DFT results

LDA predicts that the (11-20) surface plane of rhombohedral calcium subnitride (R-3m) (10.7 Å thick layer) has a work function φ of 2.52 eV. As measured, Ca2N (R-3m) has a work function of 3.5 eV (photoemission).

PW91 gives the (100) surface plane of monoclinic AsNbP (C2/m) (16.1 Å thick layer) a work function φ of 4.70 eV.